Calculated properties

B2 CoFe (space group Pm-3m), neutral Co vacancy, 32-atom cell by PW91 (remark: doubtful) => density of states within about 0.4 eV of the Fermi level 0.747 states/eV per atom, spin polarisation near the Fermi level -59.89 %
(11-20) platinum ditelluride surface (space group P-3m1, No. 164), 4.1 Å thick film by DFT-PBEsol => work function 4.24 eV; vs observed: PtTe2 (1T, P-3m1): work function = 4.65 eV (single crystal, (001) face, ultraviolet photoelectron spectroscopy)
NbPS (space group Immm), (001) surface, 18.0 Å film by CHGNet 0.3.0 (machine-learned potential) => surface energy 0.97 J/m2
Al2InN2P (space group P3m1, No. 156), C substituting for N (next to 1 Al), on 1 of 8 sublattice sites by DFT-r2SCAN => lattice constant a 3.451 Å, lattice constant c 8.853 Å, mean distance from the doped site to its nearest neighbour 1.902 Å, change in volume per atom -0.081 %
(001) Ni4Co surface (space group C2/m, No. 12), 5.2 Å thick film by WC => net moment 0.91 μB/atom
Ti3Al (space group P63/mmc), Mg substituting for Ti, under -2.25% of biaxial strain in the (0001) plane, 1 in 18 by MACE-MPA-0 (machine-learned potential) => substitution energy 0.86 eV
GaTi2As3 (space group P-6m2, No. 187) by PET-OMAD-S (machine-learned potential) => elastic constant C11 122.0 GPa, elastic constant C12 44.43 GPa, elastic constant C13 77.73 GPa, elastic constant C33 104.6 GPa, elastic constant C44 -18.49 GPa
TiGaO3 (space group R3c) by DFT-PBE => net moment 0.20 μB/atom
CrMo3N4 (space group P-6m2, No. 187), neutral interstitial H atom, 32-atom simulation cell, with respect to the elemental phases by DFT-PBE (remark: doubtful: it includes the strain energy of another functional's geometry) => defect formation energy 1.68 eV
In2Ga3PAs4 (space group I-4m2) by PET-OMat-S (machine-learned potential) => bulk modulus 56 GPa
TaTiGe2Si2 (space group F222, No. 22) by DFT-r2SCAN => density of states within about 0.2 eV of the Fermi level 0.267 states/eV per atom
Pt2Se2TeS (space group Pm, No. 6) by PET-OMat-S (machine-learned potential) (remark: doubtful: it includes the strain energy of another functional's geometry) => energy of mixing from PtSeTe and PtSeS in the P3m1 structure 12.87 meV/atom